Calculated properties

## Cs3KF4 (Pm-3m)
GGA-PBE results
remark: doubtful
harmonic mean of the directional hole effective masses: 1.962 m_e

## 2H-SnS2 (P-3m1), -2% biaxial strain in the (0001) plane
LDA results
electron effective mass m*: 0.36 m_e

## B3 OZn, +2.4% biaxial strain in the (001) plane
Tersoff (force field) results
strain-induced change in total energy: 4.856 meV/atom
⟨σ∥⟩ (tension positive): 2.379 GPa

## rhombohedral AlF3
PBE+D3(BJ) results
computed Eg (direct): 7.796 eV
experiment: band gap 11.0 eV (approximate value)

## antifluorite Na2Se (#225), +3% uniaxial strain along [001]
GGA-PBEsol results
remark: without LO-TO splitting
highest-frequency Γ mode without LO–TO splitting: 177 cm-1

## Co2RuTa (#123)
GGA-PBE results
mean density of states in a window of roughly ±0.2 eV centred on EF: 1.000 states/eV per atom
mean Fermi velocity ⟨vF⟩: 3.309 10⁵ m/s

## C3Ta2Ti (#164)
GGA-PBE results
mean atomic volume: 10.9 A^3/atom

## AgIr3 (#123)
PET-OMAD-S (machine-learned potential) results
K0: 257 GPa

## BInN2 (#115)
GGA-PBEsol results
mean atomic volume: 9.9 A^3/atom

## hcp Rb (P63/mmc)
PW91 results
remark: doubtful
mean Fermi velocity ⟨vF⟩: 6.668 10⁵ m/s

## SiC (P-6m2)
GGA-PBE results
mean atomic volume: 11.1 A^3/atom
experiment: SiC (R3m): volume 10.34 Å³/atom (diffraction)

## AsBNb2 (#194), on the lattice of Nb2CAs
PW91 results
computed band gap: 0.00 eV

## LiNO3 (R-3c)
PBE0@PBE results
computed band gap: 6.03 eV

## AsBa2Cl (#166)
GGA-PBEsol results
electron effective mass m*: 0.43 m_e

## GaHSiSr (#156)
HSE06@PBE results
computed Eg (direct): 1.698 eV

## half-Heusler FeSbTa
GW (G0W0 from PBE) results
computed Eg (direct): 1.061 eV

## zinc-blende AlAs (F-43m), -1.2% uniaxial strain along [110]
r²SCAN results
mean atomic volume: 22.7 A^3/atom
experiment: unstrained AlAs (F-43m): volume 22.67 Å³/atom (diffraction)

## InB3N4 (P-43m), -0.75% biaxial strain in the (001) plane
GGA-PBEsol results
harmonic mean of the directional hole effective masses: 2.446 m_e
GH: 152.6 GPa
E_VRH: 389.0 GPa
strain-induced change in total energy: 1.514 meV/atom
⟨σ∥⟩ (tension positive): -3.766 GPa

## GeSi3W2 (#99)
r²SCAN results
ρ(300 K): 12.3 uOhm cm

## AlBP2 (#160), on the lattice of GaBP2
GGA-PBEsol results
⟨dNN⟩: 2.065 angstrom
mean Al-site bond distance (CN = 4): 2.276 angstrom

## D022 Al3Ti, +1.5% biaxial strain in the (001) plane
GGA-PBE results
mean atomic volume: 16.3 A^3/atom

## InAl2BN4 (P-42m), +1% uniaxial strain along [001]
GGA-PBEsol results
mean transverse strain ε_trans: -0.317 %

## CdPb2S2Se (#139), on the lattice of MgPb2S2Se
GGA-PBEsol results
computed band gap: 0.00 eV

## Al4NP3 (#160)
GGA-PBEsol results
computed Eg (direct): 0.363 eV

## AuGaLa (#194)
r2SCAN+D3(BJ)-ATM results
Debye temperature from elastic constants: 234.1 K

## fcc Ti, at 8 GPa
LDA results
mean atomic volume: 15.2 A^3/atom
experiment: Ti (P63/mmc) at ambient pressure: volume 17.66 Å³/atom (diffraction)

## AuLi2Sn (#216)
GGA-PBEsol results
E_f: -0.56 eV per atom

## Cu2S2Tl (#139)
GGA-PBEsol results
mean atomic volume: 18.3 A^3/atom
experiment: volume 19.09 Å³/atom (diffraction)

## zinc blende BeTe, -0.5% uniaxial strain along [111]
TASK results
computed band gap: 2.97 eV
experiment: unstrained BeTe (F-43m): band gap 2.8 eV (indirect)

## C2MoW (#25), 1 + 1 superlattice
rVV10 results
mean density of states in a window of roughly ±0.4 eV centred on EF: 0.184 states/eV per atom
direction-averaged Drude plasma frequency: 3.671 eV
mean ρ0 × λ over crystal directions: 20.33 10⁻¹⁶ Ω m²

## CaCd2P2 (#164)
GGA-PBEsol results
mean atomic volume: 21.7 A^3/atom
experiment: volume 22.28 Å³/atom (diffraction)

## ε-H2Zr (#139), -1.2% uniaxial strain along [100]
r²SCAN results
mean atomic volume: 9.1 A^3/atom
experiment: unstrained H2Zr (I4/mmm): volume 9.25 Å³/atom (diffraction)